First-principles data

Calculations on xenon difluoride (XeF2) [I4/mmm] with HSE06+D3 yield a theoretical lowest direct band-gap energy E_dir of 4.831 eV.
With DFT-LDA, we obtain for CS2 [P42/mnm] (at 4 GPa) a theoretical lowest direct band-gap energy E_dir of 1.859 eV.
Calculations on SnTiCa2PN3 [Pm] with HSEsol yield a theoretical lowest direct band-gap energy E_dir of 0.856 eV.
Calculations on orthorhombic molybdenum hexafluoride (uniaxial strain ε = -0.75% along [001]) with rev-vdW-DF2 yield a theoretical lowest direct band-gap energy E_dir of 4.017 eV.
As measured, SrNb2O6 (P21/c) has a band gap of 4.18 eV (powder, UV-vis diffuse reflectance absorption edge). With HSE, we obtain for strontium metaniobate (SrNb2O6) [Pmma] a theoretical lowest direct band-gap energy E_dir of 3.961 eV and a median energy of optical excitations of 7.891 eV.
As measured, unstrained Ta2O5 (Amm2) has a band gap of 4.0 eV (powder, diffuse reflectance). Calculations on tantalum(V) oxide (Ta2O5) [C2/m] (uniaxial strain ε = +2.4% along [001]) with HSE yield a theoretical lowest direct band-gap energy E_dir of 4.918 eV, a strain energy Es of 0.092 meV/atom and a tension-positive uniaxial stress of 0.257 GPa.
Calculations on ordered Hf0.75Zr0.25O2 [Cmmm] with GW (G0W0@r²SCAN) yield a theoretical lowest direct band-gap energy E_dir of 5.070 eV.
With HSE, we obtain for a two-dimensional crystal of ordered GeSe0.5Te0.5 (both in-plane lattice constants changed by +1.5%) a theoretical lowest direct band-gap energy E_dir of 1.451 eV, a strain energy Es of 2.610 meV/atom and a mean normal membrane stress (tension positive) of 0.674 N/m.